SrSn5 [P6/mmm, #191] was studied in rev-vdW-DF2, where its volume equals 30.2 Å³ per atom.

ordered Mg0.4Cd0.6Se0.6Te0.4 [R3m, #160] (-3.6% strain along [0001], no Poisson relaxation) was studied in r2SCAN, where its energy relative to the unstrained cell equals 9.305 meV/atom and its uniaxial stress, positive in tension equals -2.745 GPa.

VPd7 [I4/mmm, #139] was studied in PBEsol, where its formation energy equals -0.18 eV per atom.

Within HSE06, KInF2Cl2 [P4/mmm, #123] is found to have a volume of 24.0 Å³ per atom.

Hf3W2 [R-3m, #166] (in the Ta3W2 lattice) was studied in PBEsol (remark: without LO-TO splitting), where its highest zone-center phonon frequency equals 188 cm⁻¹.

Within PBEsol, TiZn2Sn [P4/mmm, #123] is found to have a lowest optical phonon at the zone centre (negative if imaginary) of 109.2 cm⁻¹, a resistivity from phonons at 300 K (in the basal plane) of 9.078 μΩ cm, a resistivity from phonons at 300 K (along c) of 10.29 μΩ cm, an electron-phonon coupling constant λ of 0.167 and an electrons' mean free path at 300 K of 16.93 nm.

ZrAuAl [P63/mmc, #194] (+3% strain applied along the [11-20] axis) was studied in BEEF-vdW, where its density of states within about 0.2 eV of the Fermi level equals 0.826 states/eV per atom, its energy relative to the unstrained cell equals 7.840 meV/atom and its uniaxial stress, positive in tension equals 4.592 GPa.

ZnO [I4cm] (-1.5% biaxial strain in the (110) plane) was studied in r2SCAN, where its lattice constant a equals 6.395 Å, its lattice constant c equals 5.125 Å, its density equals 5.160 g/cm³, its mean distance to the nearest neighbour equals 1.898 Å, its shortest distance from O to its first shell of neighbours equals 1.889 Å and its longest distance from O to its first shell of neighbours equals 2.015 Å. As measured, unstrained ZnO (zincite, P63mc) has a density of 5.61 g/cm³.

antimony trisulfide [R-3m, #166] was studied in MN12-SX, where its computed band gap equals 1.00 eV. When Sb2S3 (orthorhombic) is measured, the band gap is 1.7 eV (0 K, approximate).

Within PBEsol, γ-tungsten trioxide (+3% strain applied along the [010] axis) (remark: doubtful: the cells may differ in a second way, such as a distortion that only some of them made, so their differences needn't come from the stated change) is found to have a lattice constant a of 7.466 Å, a lattice constant c of 10.75 Å, a shortest distance from W to its first shell of neighbours of 1.778 Å, a longest distance from W to its first shell of neighbours of 2.110 Å and a mean transverse strain of -0.501 %. In the lab, WO3 (monoclinic, P21/c) shows a = 7.297, b = 7.528, c = 7.68 Å (powder, P21/n setting, XRD Rietveld refinement, on the paper's own axes).

Within BLYP, SrMgZn2 [R-3m, #166] is found to have a volume of 26.9 Å³ per atom.

Within PBEsol, CrNi3Zn2 [P4/mmm, #123] is found to have a formation energy of -0.16 eV per atom.

Within r2SCAN, Tl2AsPF8 [C2, #5] is found to have a volume of 18.4 Å³ per atom.

Within MACE-MPA-0+D3(BJ) (machine-learned potential), HgPtCl6 [C2/m] is found to have a shear modulus (Hill average) of 8.31 GPa, a Young's modulus (Hill average) of 21.66 GPa and a Poisson's ratio (Hill average) of 0.303.

V2TaIr [P42/mmc, #131] was studied in HSEsol, where its volume equals 14.3 Å³ per atom.

Within PET-MAD-S 1.6+D3(BJ) (machine-learned potential), indium monosulfide [Pnnm, #58] ((001) in-plane biaxial strain of +1.6%) is found to have an energy relative to the unstrained cell of 3.718 meV/atom and a mean in-plane stress, positive in tension of 1.502 GPa.

Within HSE06, ordered Hg0.25Zn0.75Te [P-43m, #215] is found to have a volume of 30.5 Å³ per atom.

ordered Mg0.5Zn0.5Se [I-42d, #122] was studied in DD-RSH-CAM, where its computed band gap equals 3.66 eV.

Within r2SCAN+SOC, Ba2Mg2CuAg [Imma] (remark: doubtful: it includes the strain energy of another functional's geometry) is found to have an energy of mixing from BaMgCu and BaMgAg in the P4/nmm structure of 4.652 meV/atom.

Within HSEsol+SOC, Hf2V3Pt [R-3m, #166] is found to have a density of states within about 0.2 eV of the Fermi level of 0.599 states/eV per atom.

Within HSE06+BSE, scandium aluminate [R-3c, #167] is found to have a refractive index at 589 nm with excitons of 2.161.

CaMg3Sb2N6 [P1, #1] was studied in PBEsol (remark: doubtful), where its hole mass (harmonic mean over directions) equals 0.555 m_e.

ordered Sr0.5Ca0.5O [Pnma, #62] was studied in rigid-ion Morse (force field), where its volume equals 15.9 Å³ per atom.

Within EAM (force field), TiPt2 [Cmcm, #63] is found to have a lowest optical phonon at the zone centre (negative if imaginary) of 58.52 cm⁻¹.

Within r2SCAN, Ag2Co5 [I4/mmm, #139] (remark: doubtful: it relaxed to a cell whose proportions differ from the given one's by over 8%) is found to have a formation energy of 0.12 eV per atom.

MgYAu2Zn2 [P-3m1, #164] was studied in PET-OMAD-S (machine-learned potential) (remark: without LO-TO splitting), where its highest zone-center phonon frequency equals 243 cm⁻¹.

Within PET-OMat-S (machine-learned potential), V4Cr2N3 [C2, #5] is found to have a shear modulus (Hill average) of 129.3 GPa, a Young's modulus (Hill average) of 333.8 GPa, a Poisson's ratio (Hill average) of 0.291, a longitudinal speed of sound in a polycrystal of 8.318 km/s, a transverse speed of sound in a polycrystal of 4.520 km/s and an elastic Debye temperature of 692.4 K.

Ni5Ag [P4/mmm, #123] was studied in LDA (remark: doubtful: it includes the strain energy of another functional's geometry), where its formation energy equals 0.14 eV per atom.

Within HSE06, ordered Mg0.75Cd0.25Te [P-43m, #215] (-0.5% strain applied along the [111] axis) is found to have a computed smallest direct gap of 2.676 eV, an energy relative to the unstrained cell of 0.145 meV/atom and a uniaxial stress, positive in tension of -0.244 GPa. Experimentally, Mg0.75Cd0.25Te (alloy, F-43m) has a band gap of 2.8 eV (film).

Within LDA, AuIn [C2/m, #12] is found to have a density of states within about 0.2 eV of the Fermi level of 0.353 states/eV per atom and a mean Fermi velocity of 12.75 10⁵ m/s.

ordered PbSe0.8Te0.2 [C2/m, #12] (-0.75% strain applied along the [001] axis) was studied in r2SCAN, where its lowest optical phonon at the zone centre (negative if imaginary) equals 15.88 cm⁻¹.

Within r2SCAN, YIr2B2 [Fddd, #70] is found to have a density of states within about 0.2 eV of the Fermi level of 0.429 states/eV per atom.